Q: What does PBE give for ZnCNi$_{3}$ (space group Pm-3m)?
A: The ΔH$_{f}$ is -0.1 eV/atom.

Task: estimate the AM05 result for ZrSi$_{3}$O$_{8}$ (space group Fmm2).
Answer: theoretical energy band gap 5.3 eV

Q: What does r2SCAN give for WAs (space group I4$_{1}$md)?
A: The ΔH$_{f}$ is 0.1 eV/atom.

Q: What does HSE06 give for wurtzite BP (space group P6$_{3}$mc) (under uniaxial strain of +3% in the [11-20] direction)?
A: The theoretical energy band gap is 1.4 eV.
Measurements on unstrained BP (F-43m) find a band gap of 2.0 eV (298 K).

Q: What does GLLB-SC give for BaSr$_{2}$MgGe$_{2}$O$_{8}$ (space group P-3m1) (remark: doubtful)?
A: The directional harmonic mean hole mass ⟨1/m$_{h}$*⟩⁻¹ is 2.115 m_e.

Q: What does PBE give for SnSi$_{6}$C$_{7}$ (space group R3m) (under biaxial strain of +2% in the (11-20) plane, other dimensions fixed)?
A: The average nearest-neighbor distance is 1.936 Å, the distance from tin to the closest atom in its first coordination shell is 2.080 Å and the longest Sn–X distance (X = first-shell neighbor) is 2.269 Å.

Task: estimate the PBE result for IrCo (space group R-3m) (-1.5% biaxial strain in the (0001) plane) (remark: not the ground state).
Answer: cell parameter a 2.624 Å, lattice constant c 12.71 Å, ρ 16.51 g cm⁻³, average nearest-neighbor distance 2.604 Å, distance from cobalt to the closest atom in its first coordination shell 2.604 Å and longest Co–X distance (X = first-shell neighbor) 2.624 Å

Q: What does PBE+D3(BJ) give for 1T-HfS2 (space group P-3m1)?
A: The V/N is 22 Å^3/atom.

Q: What does CHGNet 0.3.0 (machine-learned potential) give for ordered HgS$_{0.5}$Te$_{0.5}$ (space group P4/mmm) (remark: doubtful: it relaxed to a cell whose proportions differ from the given one's by over 8%)?
A: The V/N is 27 Å^3/atom.

Q: What does PBE give for LiSbSe$_{2}$ (space group Cmme)?
A: The ΔH$_{f}$ is -0.6 eV/atom.

Task: estimate the r2SCAN+rVV10 result for HfTaC2 (space group Cm).
Answer: density of states within about 0.4 eV of the Fermi energy 0.241 states/eV per atom

Task: estimate the LDA result for Li$_{5}$AlN$_{2}$Te (space group P4/mmm).
Answer: ρ 2.791 g cm⁻³, average nearest-neighbor distance 2.058 Å, cell parameter a 4.191 Å, lattice constant c 7.360 Å and mean Al-site bond distance (CN = 2) 1.842 Å

Task: estimate the PBEsol result for AgH (space group P63mc).
Answer: V/N 11 Å^3/atom

Task: estimate the PBEsol result for HfNb7N8 (space group P2/m).
Answer: ΔH$_{f}$ -1.3 eV/atom

Task: estimate the vdW-DF-cx result for CrFe$_{2}$Co$_{2}$Ni$_{7}$ (space group P-4m2).
Answer: magnetization M 1.0 μ_B/atom

Q: What does PBEsol give for PtNiCu6 (space group P4/mmm)?
A: The ΔH$_{f}$ is 0.0 eV/atom.

Q: What does HSE06@PBE give for gahnite (ZnAl$_{2}$O$_{4}$)?
A: The theoretical energy band gap is 5.7 eV.

Task: estimate the PBE result for Fe$_{4}$Co$_{2}$PtNi (space group C2/m) (+2% (001) biaxial strain).
Answer: magnetization M 1.9 μ_B/atom

Task: estimate the PBEsol result for AuBiSe$_{2}$ (space group P3m1).
Answer: V/N 29 Å^3/atom

Task: estimate the optB88-vdW result for GeSi4 (space group R3m).
Answer: theoretical direct band gap 1.362 eV

Task: estimate the PBEsol result for CuAlTi$_{2}$O$_{6}$ (space group R3) (remark: doubtful).
Answer: static dielectric constant κ 28

Task: estimate the PBE+D3(BJ) result for Bi$_{2}$Sb$_{2}$Se$_{3}$Te$_{3}$ (space group R3m) (+1% (0001) biaxial strain).
Answer: cell parameter a 4.248 Å, lattice constant c 57.65 Å, ρ 7.084 g cm⁻³, average nearest-neighbor distance 2.991 Å, distance from bismuth to the closest atom in its first coordination shell 2.894 Å and longest Bi–X distance (X = first-shell neighbor) 3.066 Å

Task: estimate the PBE result for HfZrGeSiO$_{8}$ (space group I-4) (under biaxial strain of +1.6% in the (001) plane, other dimensions fixed).
Answer: average nearest-neighbor distance 1.817 Å, distance from oxygen to the closest atom in its first coordination shell 1.687 Å and longest O–X distance (X = first-shell neighbor) 1.804 Å

Q: What does WC give for Nb$_{4}$CN$_{3}$ (space group P3m1)?
A: The V/N is 13 Å^3/atom.

Task: estimate the LDA result for CsNO (space group Amm2) (remark: without LO-TO splitting).
Answer: ω$_{max}$(Γ) 1487 cm^-1

Task: estimate the PBEsol result for Rb$_{2}$KCrF$_{6}$ (space group Fm-3m).
Answer: magnetization M 0.3 μ_B/atom

Q: What does TPSS give for ordered Ta$_{0.2}$Nb$_{0.8}$N (space group Amm2) (+2.25% (001) biaxial strain)?
A: The density of states within about 0.2 eV of the Fermi energy is 0.068 states/eV per atom.

Task: estimate the PBEsol result for Mg8S5Se3 (space group P3m1).
Answer: ρ 2.575 g cm⁻³, average nearest-neighbor distance 2.472 Å, cell parameter a 4.073 Å, lattice constant c 26.56 Å and mean Mg-site bond distance (CN = 4) 2.494 Å

Q: What does PBE give for CoCu$_{2}$Al$_{2}$ (space group R3m) (+1% (0001) biaxial strain)?
A: The magnetization M is 0.2 μ_B/atom.

Q: What does PBEsol give for alpha-BeO?
A: The VRH shear modulus G is 154.1 GPa, the VRH Young's modulus is 373.9 GPa, the elastic stiffness constant C$_{11}$ is 435.9 GPa, the elastic stiffness constant C$_{12}$ is 125.4 GPa and the elastic stiffness constant C$_{13}$ is 89.32 GPa.
As measured, it has a shear modulus of 165 GPa (polycrystal, 293 K), a Young's modulus of 350 GPa (ceramic, 99.5% pure), a C11 of 460.6 GPa (single crystal, 300 K), a C12 of 126.5 GPa (wurtzite, 298 K, ultrasonic) and a C13 of 88 GPa (bromellite).

Task: estimate the PET-OMat-S (machine-learned potential) result for rhombohedral KNbO$_{3}$ (space group R3m).
Answer: V/N 14 Å^3/atom
In the lab, KNbO3 (P4mm) shows a volume of 12.98 Å³/atom (diffraction).

Q: What does GFN1-xTB (tight binding) give for In$_{2}$GaAlP$_{4}$ (space group I-4) (-2% (100) biaxial strain)?
A: The total energy per atom referenced to zero strain is 5.877 meV/atom and the mean biaxial stress (tension positive) is -2.010 GPa.